According to r2SCAN, La$_{6}$Sn$_{3}$O$_{2}$ (I4/mmm, #139) (biaxially strained by +1.6% in the (001) plane) has a volume of 29.8 Å³/atom.

At the r2SCAN level, Cd$_{4}$S$_{2}$SeTe (I-42m, #121) shows a volume of 28.5 Å³/atom.

According to r²SCAN+rVV10, SrCaCu$_{4}$O$_{6}$ (P2$_{1}$/m, #11) has a volume of 12.7 Å³/atom.

At the SevenNet-0 (machine-learned potential) level, YSc$_{2}$InC (P4/mmm, #123) shows a volume of 20.6 Å³/atom.

Experiment gives C4H4N6S2 (C2/c) at ambient pressure a volume of 11.82 Å³/atom (293 K, diffraction). At the r²SCAN+rVV10 level, C4H4N6S2 (C2/c) (at 4 GPa) shows a volume of 9.6 Å³/atom.

At the HSE06 level, AgHg$_{5}$Cu (I4mm, #107) shows a volume of 20.8 Å³/atom.

According to r2SCAN, MoIr$_{3}$Si$_{5}$ (P3m1, #156) has a volume of 15.7 Å³/atom.

At the r2SCAN level, W$_{2}$NbGe$_{2}$ (P4/mbm, #127) shows a volume of 15.8 Å³/atom.

At the PBEsol level, Zr$_{6}$In$_{2}$N (P4/mmm, #123) shows a volume of 19.5 Å³/atom.

At the r2SCAN level, BaPt$_{2}$Ge (P6$_{3}$/mmc, #194) shows a volume of 23.6 Å³/atom.

According to MS-PBEl, TaCr$_{3}$Al$_{2}$C$_{2}$ (P3m1, #156) has a volume of 11.9 Å³/atom.

At the r2SCAN level, Mg$_{3}$RuPd$_{2}$Ge$_{3}$ (P-62m, #189) shows a volume of 16.1 Å³/atom.

In experiments on unstrained As (R-3m), the volume is 21.33 Å³/atom (78 K, diffraction). According to rev-vdW-DF2, gray As (R-3m) (-2.4% biaxial strain in the (0001) plane) has a volume of 21.8 Å³/atom.

According to vdW-DF2, YSc$_{2}$SnC (P4/mmm, #123) has a volume of 21.4 Å³/atom.

According to r2SCAN, RuIrO$_{4}$ (Pmn2$_{1}$, #31) (biaxially strained by +2.4% in the (001) plane) has a volume of 10.7 Å³/atom.

At the N12 level, Pb3Se2Te (P31m) shows a volume of 38.4 Å³/atom.

At the MACE-MPA-0 (machine-learned potential) level, CsCN (Pmmn, #59) shows a volume of 31.4 Å³/atom.

At the PBEsol level, Ir2Ga5 (C2/c) shows a volume of 16.0 Å³/atom.

At the PBEsol level, W6CoMn2Ni3 (P4mm) shows a volume of 13.1 Å³/atom.

Measurements on TeO3 (R-3c) at ambient pressure find a volume of 11.27 Å³/atom (diffraction). At the rev-vdW-DF2 level, TeO$_{3}$ (P-42$_{1}$c, #114) (under 2 GPa pressure) shows a volume of 12.1 Å³/atom.

According to PET-MAD-S 1.6 (machine-learned potential), MgRuCuZn (Pmmm) (+3.6% biaxial strain in the (001) plane) has a volume of 14.1 Å³/atom.

At the rev-vdW-DF2 level, ReCl$_{6}$ (P-31m, #162) shows a volume of 23.7 Å³/atom.

According to MACE-MPA-0 (machine-learned potential), Ba$_{2}$LaTaO$_{6}$ (R-3, #148) (uniaxial strain ε = -0.75% along [1-100]) has a volume of 16.6 Å³/atom.

At the PBEsol level, Nb4Ag3 (P6/mmm) shows a volume of 17.3 Å³/atom.

At the TM level, TlPtPO6 (P312) shows a volume of 11.1 Å³/atom.

At the r2SCAN level, PbZn$_{2}$SeTe$_{2}$ (P3m1, #156) (under 2 GPa pressure) shows a volume of 30.0 Å³/atom.

In the lab, unstrained Cu2ZnSiS4 (Pmn21) shows a volume of 18.26 Å³/atom (296 K, diffraction). According to PBEsol, Cu2ZnSiS4 (Pc) (-4.5% biaxial strain in the (001) plane) has a volume of 16.8 Å³/atom.

According to r²SCAN+rVV10, Pb$_{2}$HgO$_{2}$Cl$_{2}$ (C2/m, #12) (biaxially strained by +2.4% in the (010) plane) has a volume of 22.2 Å³/atom.

At the SevenNet-0 (machine-learned potential) level, RhNiTi2Al4 (Imm2) (remark: doubtful: it relaxed to a cell whose proportions differ from the given one's by over 8%) shows a volume of 14.5 Å³/atom.

At the TPSSh level, Na$_{3}$Ba$_{3}$Sb$_{2}$Bi (P-62m, #189) (under 3 GPa pressure) shows a volume of 32.9 Å³/atom.

According to PET-OMat-S (machine-learned potential), YSc2Al2N5 (C2/m) has a volume of 11.0 Å³/atom.

At the r2SCAN level, SrCaAu$_{2}$Ga$_{2}$ (P-3m1, #164) (uniaxial strain ε = -3% along [0001]) shows a volume of 22.9 Å³/atom.